## Zn$_2$SSe (P6$_3$mc, no. 186), +3% biaxial strain in the (0001) plane
PBE+D3(BJ) results
calculated band gap: 1.28 eV

## Pb$_3$Ga (P6$_3$/mmc, no. 194), +1% biaxial strain in the (0001) plane
DFT (PBE) results
lattice constant a: 6.911 Å
lattice constant c: 5.743 Å
density: 9.664 g/cm³
mean distance to the nearest neighbour: 3.421 Å
shortest distance from Ga to its first shell of neighbours: 3.456 Å
longest distance from Ga to its first shell of neighbours: 3.481 Å

## Al$_{10}$FeTa (P312, no. 149)
DFT-LDA results
calculated band gap: 0.00 eV

## CoBa$_2$B$_6$O$_{12}$ (R-3, no. 148)
rev-vdW-DF2 results
net magnetic moment: 0.14 μB per atom

## SnPbO$_3$ (R3c, no. 161)
DFT (PBEsol) results
calculated smallest direct gap: 2.288 eV
measured: SnPbO3 (Fd-3m): band gap 2.8 eV (powder, UV-vis diffuse reflectance)

## Cd$_2$BaP$_2$ (P-3m1, no. 164), +1% biaxial strain in the (11-20) plane
r2SCAN meta-GGA results
calculated smallest direct gap: 0.930 eV
measured: unstrained Cd2BaP2 (P-3m1): band gap 1.46 eV (powder, photoluminescence)

## NiPtCoFe (Pmmm, no. 47)
SCAN results
remark: doubtful: it includes the strain energy of another functional's geometry
formation energy: -0.32 eV per atom

## MnGaSr$_2$O$_5$F (Pmmm, no. 47), +3% shear strain between [100] and [001]
DFT (PBE) results
remark: not the ground state; doubtful
density of states within about 0.2 eV of the Fermi level: 0.097 states/eV per atom
spin polarisation near the Fermi level: 70.24 %

## S (P3$_1$21, no. 152)
SCAN results
mean electron effective mass: 1.33 electron masses

## rhombohedral Cr$_2$Se$_3$ (R-3, no. 148)
r2SCAN meta-GGA results
remark: doubtful: it includes the strain energy of another functional's geometry
formation energy: -0.83 eV per atom
measured: Cr2Se3 (γ): formation enthalpy -246.7 kJ/mol, or -0.51138 eV/atom (298 K)

## Cd$_3$Y (Fm-3m, no. 225), at 4 GPa
optB88-vdW results
remark: without LO-TO splitting
highest zone-center phonon frequency: 163 cm⁻¹

## GeC$_3$O$_8$ (C2, no. 5)
DFT (PBEsol) results
volume: 8.9 Å³ per atom

## wurtzite InP (P6$_3$mc, no. 186)
AM05 results
volume: 25.9 Å³ per atom
measured: InP (F-43m): volume 25.41 Å³/atom (diffraction)

## Ta$_2$MgCaN$_4$ (I-4m2, no. 119), -2.25% biaxial strain in the (001) plane
PW91 results
density of states within about 0.2 eV of the Fermi level: 0.252 states/eV per atom

## Ga$_2$CuAgSe$_4$ (I-4, no. 82), -1% biaxial strain in the (001) plane
DFT (PBEsol) results
lattice constant a: 5.682 Å
lattice constant c: 11.35 Å
density: 5.679 g/cm³
mean distance to the nearest neighbour: 2.428 Å
shortest distance from Ga to its first shell of neighbours: 2.436 Å
longest distance from Ga to its first shell of neighbours: 2.446 Å

## baddeleyite-type TiO$_2$
HSEsol results
calculated smallest direct gap: 3.895 eV
measured: TiO2 (anatase, I41/amd): smallest direct gap 3.5 eV

## Sn$_2$MgO$_3$, freestanding sheet, +4% uniaxial strain along a shortest lattice vector, other dimensions held
r2SCAN meta-GGA results
remark: doubtful
hole mass (harmonic mean over directions): 8.286 m_e

## NbTi$_2$CN$_2$ (P3m1, no. 156)
MACE-MPA-0 (machine-learned potential) results
remark: without LO-TO splitting
highest zone-center phonon frequency: 608 cm⁻¹

## CaF$_2$ (Fm-3m, no. 225)
r2SCAN+rVV10 results
volume: 13.3 Å³ per atom
measured: volume 13.58 Å³/atom (diffraction)

## α-GeTe (R3m, no. 160), +0.75% biaxial strain in the (0001) plane
revPBE results
mean electron effective mass: 0.26 electron masses

## TiZrN$_2$ (R-3m, no. 166), -0.8% biaxial strain in the (0001) plane
DFT (PBE) results
volume: 10.8 Å³ per atom

## Mo$_2$SeTe$_3$, freestanding sheet
DFT-LDA results
density of states within about 0.2 eV of the Fermi level: 0.286 states/eV per atom

## calcite-type VBO$_3$ (R-3c, no. 167), -1% biaxial strain in the (0001) plane
DFT (PBEsol) results
calculated band gap: 0.00 eV

## elpasolite ScNaCs$_2$Cl$_6$
DFT-LDA results
calculated band gap: 3.85 eV

## Ge$_2$SeTe, freestanding sheet, -1% uniaxial strain in its plane, at right angles to a shortest lattice vector
DFT-LDA results
electron affinity: 3.82 eV

## Sn$_2$ZnCdO$_6$ (R3, no. 146)
DFT (PBEsol) results
formation energy: -1.53 eV per atom

## orthorhombic NaTaO3 (Pnma), +2% uniaxial strain along [001]
DFT (PBE) results
lattice constant a: 5.548 Å
lattice constant b: 7.861 Å
lattice constant c: 5.638 Å
density: 6.805 g/cm³
mean distance to the nearest neighbour: 2.097 Å
shortest distance from Ta to its first shell of neighbours: 1.994 Å
measured: NaTaO3 (perovskite, Pnma): a = 3.881 Å (pseudocubic one-formula cell, on the paper's own axes); unstrained NaTaO3 (perovskite type, Pnma): density 7.119 g/cm³ (X-ray cell volume)

## Sn$_3$TiS$_8$, freestanding sheet, on the lattice of ZrSn3S8
DFT (PBEsol) results
mean electron effective mass: 0.45 electron masses

## PbSi$_5$ (P3m1, no. 156), +2.4% uniaxial strain along [0001], other dimensions held
MACE-MPA-0 (machine-learned potential) results
energy relative to the unstrained cell: 5.165 meV/atom
uniaxial stress, positive in tension: 2.848 GPa

## w-BN (P6$_3$mc, no. 186)
MS2 results
volume: 5.9 Å³ per atom
measured: BN (F-43m): volume 5.91 Å³/atom (diffraction)

## Ag$_2$O (Fm-3m, no. 225)
r2SCAN meta-GGA results
volume: 15.5 Å³ per atom
measured: Ag2O (Pn-3m): volume 17.50 Å³/atom (diffraction)

## AlZnFeCr (P4mm, no. 99)
DFT (PBE) results
volume: 13.4 Å³ per atom